Simulation summary

At the PET-OMat-S (machine-learned potential) level, antiperovskite Fe3GaN shows a lowest ω_opt(Γ) (< 0 if imaginary) of 141.3 1/cm.
At the Tersoff (force field) level, rhombohedral CSi7 (R3, No. 146) ((0001) biaxial strain, ε = +0.8%) shows a volume of 16 Å3/atom.
According to MACE-MPA-0 (machine-learned potential), hexagonal Cr-Sn compound CrSn2 (P6422, No. 181) (remark: not the ground state; without LO-TO splitting) has a highest optical phonon frequency at Γ of 147 1/cm.
According to GGA-PBE, half-Heusler AuMgSn has a bulk modulus of 67 GPa.
At the r²SCAN level, orthorhombic AlNbO4 (aluminum niobate) (Cmmm, No. 65) shows a theoretical electronic band gap of 2.0 eV.
According to GLLB-SC, CaCdAsI (Pmm2) (at 1 GPa) (remark: doubtful) has a harmonic mean of the directional hole effective masses of 1.925 m₀.
According to PBE+D3(BJ), monoclinic HfPtSe4 (hafnium platinum selenide) (P2/m, No. 10) (uniaxial strain ε = +1% along [001]) has an E_strain of 0.425 meV/atom and a σ_uniaxial (tensile > 0) of 0.693 GPa.
According to GGA-PBEsol, Heusler MnNi2Ge (Fm-3m) (-1.5% uniaxial strain along [001]) has a magnetic moment of 1.0 μ_B/atom.
At the PBE+D3(BJ) level, hexagonal SnHgSe2 (tin mercury selenide) (P-6m2, No. 187) shows a volumetric mass density of 6.038 g/cm³, a mean distance to the closest neighbouring atom of 2.695 Å, a lattice parameter along the a axis of 4.280 Å, a lattice parameter c of 16.54 Å and a mean distance d_avg of the 3 nearest atoms from the Sn site of 2.816 Å.
According to GGA-PBEsol, a sheet of Sn2Cd2P2IBr (on the lattice of Sn2Ge2P2IBr) (remark: doubtful) has a vacuum work function of 4.8 eV.
At the GGA-PBEsol level, orthorhombic Mo-Ag compound MoAg (Cmmm, No. 65) ((001) biaxial strain, ε = +1.6%) shows a longest Ag–X distance (X = first-shell neighbor) of 2.919 Å and a (001) out-of-plane strain of -1.655 %.
At the PBE+U level, tetragonal F6Fe4O6Zn3 (I-42m, No. 121) shows a max. atomic spin moment ms of 4.130 Bohr magnetons.
At the rev-vdW-DF2 level, CoCl2 (C2/m) (remark: not the ground state) shows a mean distance d_avg of the 6 nearest atoms from the Co site of 2.415 Å.
At the GGA-PBEsol level, hexagonal close-packed lutetium shows a near-Fermi-level density of states (DOS, window half-width ≈ 0.2 eV) of 1.638 states/eV per atom, an average Fermi velocity of 3.047 10⁵ m/s, a direction-averaged ωp of 4.370 eV, an in-plane Drude plasma frequency of 3.703 eV, an unscreened plasma frequency along c of 5.465 eV and a (ρλ)_avg over directions of 9.455 10⁻¹⁶ Ω m².
At the PW91 level, a sheet of MoVS4 (molybdenum vanadium sulfide) shows a near-Fermi-level density of states (DOS, window half-width ≈ 0.2 eV) of 0.531 states/eV per atom.
At the r²SCAN level, TiW3Si8 (Immm) shows a heat of formation of -0.3 eV per atom.
According to LDA, cubic Mn6GaPdN2 (manganese gallium palladium nitride) (Fm-3m, No. 225) has a volumetric mass density of 8.815 g/cm³, a mean distance to the closest neighbouring atom of 1.998 Å, a lattice parameter along the a axis of 7.382 Å and a mean distance d_avg of the 12 nearest atoms from the Pd site of 2.610 Å.
At the GGA-PBE level, HfNiSi2 (Pmn21) shows a heat of formation of -0.6 eV per atom.
In the lab, Al0.5Ga1.5O3 (alloy, monoclinic beta, C2/m) shows a band gap of 5.15 eV (film, XPS energy loss onset). At the GGA-PBE level, rhombohedral ordered Al0.5Ga1.5O3 (R3, No. 146) shows a theoretical direct gap Eg,dir of 3.213 eV.
At the GW (G₀W₀@PBEsol) level, triclinic ordered Hf0.25Zr0.75O2 (P1, No. 1) ((001) biaxial strain, ε = -4.5%) shows a theoretical direct gap Eg,dir of 5.816 eV.
At the LDA level, rhombohedral NaBiO3 (sodium bismuthate) (R3c, No. 161) (input structure in space group R3c) shows a harmonic mean of the directional hole effective masses of 5.121 m₀ and a total energy with respect to the R-3c structure of -15.50 meV/atom.
According to r²SCAN, B11 AgTi ((110) biaxial strain, ε = -0.8%) has a near-Fermi-level density of states (DOS, window half-width ≈ 0.2 eV) of 0.378 states/eV per atom, an average Fermi velocity of 4.587 10⁵ m/s, an E_strain of 0.924 meV/atom and an average of the two in-plane principal stresses (tension taken as positive) of -0.999 GPa.
According to rev-vdW-DF2, trigonal MoS3SeTa (P3m1, No. 156) has a volume of 19 Å3/atom.
At the GGA-PBE level, NbWO4 (I-4m2) (+1.5% uniaxial strain along [100]) shows a near-Fermi-level density of states (DOS, window half-width ≈ 0.2 eV) of 0.229 states/eV per atom.